formula; space group; case; method; remark; result; measured
Ti3W3Al2C4; No. 164; -; PET-OMat-S (machine-learned potential); -; "Voigt–Reuss–Hill shear modulus 121.1 GPa; Hill-averaged Young's modulus 298.6 GPa; second-order elastic constant C11 331.1 GPa; second-order elastic constant C12 96.82 GPa; second-order elastic constant C13 119.3 GPa; second-order elastic constant C33 343.6 GPa"; -
orthorhombic LaScO3; Pnma; (001) surface, 5.6 Å film; DFT-PBE; -; valence band maximum below the vacuum level 5.32 eV; -
rock salt thallium bromide; -; (001) slab, 13.5 Å slab; PBE+rVV10L; -; theoretical band gap 2.61 eV; bulk TlBr (CsCl structure, Pm-3m): band gap = 2.66 eV (4.2 K, indirect, X6+ to R6-)
BiSb3S4Br4; Pm; -; PET-OMat-S+D3(BJ) (machine-learned potential); -; "Voigt–Reuss–Hill shear modulus 12.20 GPa; Hill-averaged Young's modulus 31.28 GPa; Γ-point frequency of the computational cell's topmost phonon branch 314.9 cm^-1; ΔE_mix vs. Pnma SbSBr and Pnma BiSBr 0.73 meV atom⁻¹; Hill-averaged Poisson ratio 0.282"; -
wurtzite GaSb; P63mc; (10-10) surface, 7.6 Å film; DFT-PBE; -; electron affinity (EA) 4.03 eV; GaSb (zincblende, F-43m): electron affinity = 4.03 eV (298 K)
Ti2Pt2GeSi; No. 160; (11-20) slab, 8.3 Å slab; r2SCANh; doubtful: the step to a band edge, which was taken from another method's bands, may not hold here; electron affinity (EA) 3.97 eV; -
CsZnBAsPO8; No. 1; -; DFT (LDA); -; ΔE_mix vs. P-1 CsZnBP2O8 and P-1 CsZnBAs2O8 3.557 meV atom⁻¹; -
wurtzite aluminum nitride; -; -; PBE0@PBE; -; theoretical band gap 6.18 eV; band gap = 6.28 eV
SnSi2CGe2; Imm2; -; PET-MAD-S 1.6 (machine-learned potential); -; volume 19.0 Å³ per atom; -
MnFe2Al; No. 71; Pb-on-Al substitution, +0.75% (100) biaxial strain ({110} of the parent cubic lattice), 1 out of 8 replaced; DFT-PBEsol; -; ΔE_sub 3.18 eV; -
MoSeTe; No. 186; neutral Se vacancy, 24-atom host supercell, chemical potentials taken from the elemental phases; DFT (LDA); doubtful: it includes the strain energy of another functional's geometry; formation energy 3.65 eV; -
bridgmanite (magnesium metasilicate); -; neutral Si-on-Mg antisite, 40-atom host supercell, chemical potentials taken from the elemental phases; DFT-PBEsol; -; formation energy 5.73 eV; -
Sr2SeS; No. 123; (110) slab, 12.4 Å slab; PBE+D3(BJ); -; valence band maximum below the vacuum level 4.55 eV; -
InGaS2; No. 160; neutral In-on-Ga antisite, 28-atom host supercell, chemical potentials taken from the elemental phases; PBE+D3(BJ); -; formation energy 0.15 eV; -
Mg5SSe3Te; No. 44; (100) slab, 4.3 Å slab; TPSS; -; theoretical band gap 2.77 eV; -
Hf2Zr2S5Se3; Cm; -; PET-OMAD-S+D3(BJ) (machine-learned potential); -; E_f -1.56 eV per atom; -
Nb2WVO8; Cmm2; -; revPBE; not the ground state; net spin moment 0.20 Bohr magnetons per atom; -
MgZn5O6; No. 8; neutral O vacancy (site 6 of 6), 36-atom host supercell, chemical potentials taken from the elemental phases; SevenNet-0 (machine-learned potential); -; formation energy 5.05 eV; -
tungsten disulfide (WS2); No. 194; -; GLLB-SC; -; theoretical direct gap E_g,dir 2.183 eV; smallest direct gap = 2.0 eV (300 K, A exciton transition energy, exciton binding not added)
zinc blende indium phosphide; -; (110) slab, 4.2 Å slab; vdW-DF2; -; valence band maximum below the vacuum level 5.49 eV; ionisation energy = 5.68 eV (single crystal, (110) face, photoelectric threshold)
MgCdSSe; Pmm2; neutral Mg-on-Cd antisite, 32-atom cell, from the pure elements; DFT-r2SCAN; -; formation energy -1.54 eV; -
Hg2SSe; No. 156; (11-20) slab, 8.5 Å slab; DFT-PBE; doubtful: it includes the strain energy of another functional's geometry; surface energy per unit area 0.10 J/m^2; -
hafnium oxide (HfO2); No. 137; (100) slab, 8.9 Å slab; DFT (LDA); -; theoretical direct gap E_g,dir 3.287 eV; bulk HfO2 (monoclinic, P21/c): smallest direct gap = 5.61 eV (powder, 300 K, diffuse reflectance)
HgZnTe2; P3m1; Bi substituting for Hg (site 1 of 3), 11.1% Bi; DFT-PBE; -; "lattice parameter a 4.536 Å; c 22.74 Å; average distance from the dopant site to its 4 nearest neighbors 3.043 Å; lattice volume change on a per-atom basis 1.835 %"; -
bismuth manganite (BiMnO3); No. 161; -; DFT-PBEsol; -; "second-order elastic constant C13 78.01 GPa; second-order elastic constant C33 156.7 GPa; second-order elastic constant C44 54.60 GPa; largest single-site spin moment (m_max) 3.239 μ_B"; BiMnO3 (monoclinic perovskite, C2): ordered moment = 3.2 μB (for Mn, 20 K, neutron powder diffraction)
orthorhombic dinickel germanide; -; (001) slab, 10.9 Å slab; DFT-PBE; -; electronic DOS in a window of about ±0.2 eV centered on the Fermi energy 0.540 states/eV per atom; -
InGaAlAs3; P3m1; (11-20) surface, 4.1 Å film; HSE06@PBE; -; electron affinity (EA) 3.37 eV; -
Li2MgZrO4; I-4m2; (100) surface, 8.4 Å film; DFT-HSE06; -; theoretical direct gap E_g,dir 5.193 eV; -
rutile (titanium dioxide); -; (100) slab, 11.5 Å slab; DFT-r2SCAN; -; "nearest-neighbor distance averaged over all atoms 1.883 Å; film thickness t from the outermost nuclear positions 11.11 Å; shortest interatomic distance 1.844 Å"; -
Sr3TiMoO8; No. 160; -; DFT-PBEsol; doubtful; hole eff. mass (directional harmonic avg.) 1.497 m_e; -
antifluorite diiridium phosphide; -; Se-on-P substitution, 1 in every 8 substituted; rVV10; doubtful: it includes the strain energy of another functional's geometry; ΔE_sub 2.83 eV; -
Al3As2P; No. 44; -; PET-OMat-S (machine-learned potential); -; Γ-point frequency of the computational cell's topmost phonon branch 409.3 cm^-1; -